{"compound": "HP3-SiS2", "method": "PBEsol", "volumetric mass density [g/cm^3]": 2.357, "average nearest-neighbor distance [Å]": 2.140, "cell parameter a [Å]": 5.493, "lattice constant c [Å]": 8.614, "mean Si-site bond distance (CN = 4) [Å]": 2.140, "experiment": "a = 5.42, c = 8.718 Å (X-ray diffraction); SiS2 (orthorhombic, Ibam): density 2.02 g/cm³"}
{"compound": "kotulskite (PdTe)", "space_group": "P63/mmc", "method": "SevenNet-0 (machine-learned potential)", "incompressibility [GPa]": 97}
{"compound": "NbTaMo2", "space_group": "Fm-3m", "method": "r2SCAN", "calculated electronic band gap [eV]": 0.0}
{"compound": "Mo3Ag", "space_group": "Pm-3m", "method": "MACE-MPA-0 (machine-learned potential)", "remark": "without LO-TO splitting", "ω_max(Γ) [cm^-1]": 201}
{"compound": "VNb2CN2", "space_group": "I4/mmm", "method": "r2SCAN", "(ρλ)_c [10⁻¹⁶ Ω m²]": 89.49}
{"compound": "delta-Pd2Al3", "space_group": "P-3m1", "method": "LDA", "calculated electronic band gap [eV]": 0.0}
{"compound": "α-Li3Sb", "method": "PBEsol", "Debye temperature (elastic) [K]": 349.1}
{"compound": "fluorite-type BaF2", "system": "external pressure of 12 GPa", "method": "PBEsol", "incompressibility [GPa]": 116, "experiment": "BaF2 (fluorite, Fm-3m) at ambient pressure: bulk modulus 56.9 GPa (ultrasonics)"}
{"compound": "LiPdAl2", "space_group": "Fm-3m", "method": "LDA", "remark": "without LO-TO splitting", "ω_max(Γ) [cm^-1]": 437}
{"compound": "B2 RhAl", "space_group": "Pm-3m", "method": "PBEsol", "c44 [GPa]": 120.3, "polycrystalline Poisson's ratio ν (Hill average)": 0.297, "longitudinal wave velocity of the polycrystalline aggregate [km s⁻¹]": 6.496, "polycrystalline shear wave velocity [km s⁻¹]": 3.490, "Debye temperature (elastic) [K]": 491.7}
{"compound": "WMoAgAl5", "space_group": "P4/mmm", "method": "PBEsol", "remark": "without LO-TO splitting", "ω_max(Γ) [cm^-1]": 357}
{"compound": "SrCdO2", "space_group": "P4/mmm", "method": "PBEsol", "incompressibility [GPa]": 111}